Simulation summary

We ran PET-OMat-S (machine-learned potential) on MgMn2Se3 (Cmcm) (+1.5% biaxial strain in the (001) plane) and found that its cell volume per atom is 21 Å3/atom.
When MnNiP (P-62m) is calculated with TPSS, the cell volume per atom is 11 Å3/atom.
We ran WC on 4H-SiC (P63mc) (+2.4% biaxial strain in the (0001) plane) and found that its cell volume per atom is 11 Å3/atom. As measured, unstrained SiC (R3m) has a volume of 10.35 Å³/atom (diffraction).
We ran GGA-PBE on Fe8Co3Si5 (Pm-3m) and found that its cell volume per atom is 11 Å3/atom.
We ran PBE+D3(BJ) on Mo3WSe8 (Imm2) and found that its cell volume per atom is 20 Å3/atom.
We ran PET-OMat-S (machine-learned potential) on η2-AlCu (+1.2% biaxial strain in the (001) plane) and found that its cell volume per atom is 14 Å3/atom. When unstrained AlCu (C2/m) is measured, the volume is 14.03 Å³/atom (diffraction).
When GaAlAsSb (P3m1) (-1.6% uniaxial strain along [0001]) is calculated with PET-OMAD-S (machine-learned potential), the cell volume per atom is 25 Å3/atom.
When PdNi3Ge4 (Pm) (-2.4% biaxial strain in the (010) plane) is calculated with GGA-PBEsol, the cell volume per atom is 14 Å3/atom.
We ran PBE+U on Gd3Cu3Sb4 (I-43d) and found that its cell volume per atom is 23 Å3/atom.
When epsilon-InSe (P-6m2) (+1.5% biaxial strain in the (0001) plane) is calculated with PET-OMAD-S+D3(BJ) (machine-learned potential), the cell volume per atom is 28 Å3/atom.
When AgCrSe2 (R-3m) is calculated with PET-OMat-S (machine-learned potential), the cell volume per atom is 20 Å3/atom. As measured, AgCrSe2 (R3m) has a volume of 20.66 Å³/atom (4 K, diffraction).
When delta-NiIn (Pm-3m) is calculated with GGA-PBE, the cell volume per atom is 16 Å3/atom.
We ran PET-OMAD-S+D3(BJ) (machine-learned potential) on YScIn2N4 (R-3m) and found that its cell volume per atom is 12 Å3/atom.
We ran SevenNet-l3i5 (machine-learned potential) on LiBiO3 (R-3c) and found that its cell volume per atom is 13 Å3/atom.
We ran GGA-PBE on HfMn6Sn6 (P6/mmm) (+1.5% biaxial strain in the (0001) plane) and found that its cell volume per atom is 18 Å3/atom.
When CuFeS2O8 (C2/m) is calculated with GGA-PBEsol, the cell volume per atom is 12 Å3/atom.